First-principles data

| Compound | Space group | Method | Remark | Result | lab value |
|---|---|---|---|---|---|
| AgCrSe2 | R-3m, no. 166 | PET-OMat-S (machine-learned potential) | without LO-TO splitting | highest optical phonon frequency at Γ 234 cm⁻¹ | AgCrSe2 (R3m): highest zone-centre phonon = 263.7 cm⁻¹ (single crystal, in the basal plane, 14 K, infrared reflectivity) |
| In4TeSeS2 | Fmm2, no. 42 | SevenNet-0 (machine-learned potential) | - | formation energy per atom -0.41 eV/atom | - |
| ordered Ba0.75Sr0.25O | Pm-3m, no. 221 | PBE | - | modulus of rigidity (Hill average) 38.61 GPa; VRH-averaged elastic modulus E 98.29 GPa; elastic stiffness c11 123.3 GPa; elastic stiffness c12 46.46 GPa; elastic stiffness c44 38.74 GPa | - |
| W3MoS4Te4 | P3m1, no. 156 | LDA+SOC | - | theoretical electronic band gap 0.00 eV | - |